Calculated properties

SCAN gives NaAuPbTe2 in P2/c (remark: doubtful: it includes the strain energy of another functional's geometry) an E_f of -0.53 eV per atom.
As measured, unstrained Ba2RuInO6 (P-3m1) has a volume of 14.34 Å³/atom (diffraction). r²SCAN gives Ba2RuInO6 in Fm-3m (+1% biaxial strain in the (111) plane) (remark: not the ground state) an atomic volume of 14.0 Å3/atom.
HSE predicts that PtAu5 in Cmmm (-3.6% biaxial strain in the (100) plane, other dimensions held) has a computed bandgap energy of 0.00 eV.
DFT-LDA predicts that Ca2AgIn in P4/mmm has a D(E) averaged from about 0.2 eV below to about 0.2 eV above E_F of 0.638 states/eV per atom.
HISS gives Pd2In3 in P-3m1 (-2% uniaxial strain along [11-20]) a D(E) averaged from about 0.2 eV below to about 0.2 eV above E_F of 0.221 states/eV per atom and a σ (uniaxial, tension positive) of -2.336 GPa.
optB88-vdW gives HfRu2P2 in I4/mmm a D(E) averaged from about 0.2 eV below to about 0.2 eV above E_F of 0.355 states/eV per atom.
DFT-LDA predicts that NbMoN in P4/nmm has a D(E) averaged from about 0.2 eV below to about 0.2 eV above E_F of 0.304 states/eV per atom.
HISS gives GdCuMnGe2 in I-4m2 a computed bandgap energy of 0.00 eV.
GGA-PBEsol gives PdAuZn in Cm (-1.5% biaxial strain in the (001) plane) a D(E) averaged from about 0.2 eV below to about 0.2 eV above E_F of 0.224 states/eV per atom, an energy relative to the unstrained structure of 4.786 meV atom⁻¹ and a mean biaxial stress (tension positive) of -3.532 GPa.
rVV10 gives HfTi4S10 in C2/m (-0.8% biaxial strain in the (001) plane) a lowest zone-centre optic mode frequency (negative when imaginary) of -68.81 cm⁻¹.
PET-OMat-S (machine-learned potential) predicts that Nb3Au in Pm-3n (-1.5% biaxial strain in the (111) plane) has an energy relative to the unstrained structure of 1.978 meV atom⁻¹ and a mean biaxial stress (tension positive) of -1.341 GPa.
PET-MAD-S 1.6 (machine-learned potential) predicts that Ti2NbWN2 in P4mm has a lowest zone-centre optic mode frequency (negative when imaginary) of 84.93 cm⁻¹.